DFT results

Ga₄Zn₃Ge₆N₁₄ [P3] by HSEsol => net magnetic moment 0.00 μB/atom
Mo₂SnK₂O₈ [P1] by HSE06 => formation energy -1.93 eV/atom
Ca4ThGe3 [P-31m] by r²SCAN => formation energy -0.70 eV/atom
InPd₂Sr₂ (1 0 1) [C2/c] by r2SCAN+rVV10 => surface energy 0.88 J/m2
Fr3Ga13As10 [Pm-3], no spin by r2SCAN+rVV10 => volume 24.4 Å³/atom
W₂V₂O₁₁ [P-1] by G0W0@r2SCAN => computed band gap by G0W0 2.34 eV
Be2NiMnAl2O8 [P21/m], (10-1) surface by r2SCAN+U => ionization energy 5.79 eV
PtNiSi₂ [Pmn2₁] by r²SCAN => volume 13.6 Å³/atom
Sc6Ge7Br [Cmcm] by r2SCAN+rVV10 => formation energy -0.90 eV/atom
Co₃Fe (1 1 1) [Pm-3m] by RPBE => adsorption energy of O by RPBE -0.21 eV
Sn3BN3 [P63/m] by HSE06 => computed band gap 0.73 eV
NiTe₃ [P-3m1], compare: mixture by RPBE => volume in RPBE 26.47 Å³ per atom, formation energy in RPBE -0.055 eV per atom
InCuSe₂ [P2/m], ion: Cu, by: vacancy, directions: 1 by a learned potential (on structures that it relaxed and DFT didn't) => migration barrier for Cu by vacancies along the easiest path, by a learned potential 0.63 eV
ScSbO4 [P21/c] by an optimally tuned hybrid (PBE-based, with a spin-orbit correction) => computed excess of the least direct gap over the band gap, by the optimally tuned hybrid 0.00 eV
Ir₂B (20-21) [P6₃/mmc] by r²SCAN => surface energy 2.13 J/m2
TaBiLi₂O₆ [R-3] by r2SCAN+rVV10 => volume 11.6 Å³/atom
Nb₂NiO₆ [P4₂/mnm] by r2SCAN+U => volume 11.3 Å³/atom; vs experimental value: Nb2NiO6 (Pbcn): volume 11.09 Å³/atom (diffraction)
CsNaTa26Bi4 [P4mm] by r2SCAN+rVV10 => formation energy -0.01 eV/atom
GaPt₈As (1 2 1) [P4/m] by r2SCAN+rVV10 (remark: perhaps lowered by a distortion) => surface energy 1.37 J/m2
Zr₉Sc₄S₂₄ [C2/m] by r2SCAN+rVV10 => volume 23.0 Å³/atom
Ni₂Gd₃B₂N₃ [I4/mmm], neutral N vacancy (VN) by r²SCAN => change of the net moment by a vacancy 1.42 μB
Pd₃Th (0001) [P6₃/mmc] by RPA, on RPBE's structures => adsorption energy of CO in the RPA -0.60 eV
ZnTe [F-43m], (211) surface by r²SCAN => surface energy 0.48 J/m2; vs experimental value: ZnTe (F-43m): surface energy 0.56 J/m² ((110) face, fracture energy, fracture experiments)
La₇O₁₆ [Cm] by r²SCAN => shear modulus 37 GPa, Young's modulus 99 GPa
Ti₅ScN₃ [Imma] by r²SCAN => formation energy -1.41 eV/atom
LaNi3Ge3 [C2/m], (113) surface by r²SCAN (remark: on (113), O next to La, H to Ge and La) => barrier to splitting adsorbed H2O in r2SCAN 0.53 eV, transition-state energy for splitting H2O in r2SCAN -0.3 eV, energy of H2O's fragments side by side in r2SCAN -0.78 eV
SnZr₃HfB₂N₂ [P6₃mc] by PBEsol => net magnetic moment 0.00 μB/atom
TiNi₇Y₇LiF₄₀ [P1] by r2SCAN+U => bulk modulus 79 GPa
Mo₃N₅ [Cmcm] by r2SCAN+rVV10 => density 6.25 g/cm³, energy above competing phases 223 meV/atom, cohesive energy 5.58 eV/atom, states at Fermi level 0.27 per eV per atom
YLaB₂O₆ [P-1] by HSE06 => computed band gap 6.73 eV
Cs3Sc2AlF12 [P-1] by NEVPT2 => energy of Cr³⁺'s ⁴T2 band 1.74 eV, energy of Cr³⁺'s ⁴T1(F) band 2.88 eV
GaMoGe [P6₁22] by r²SCAN (remark: −0.85 eV on another face) => adsorption energy of O by r2SCAN -1.15 eV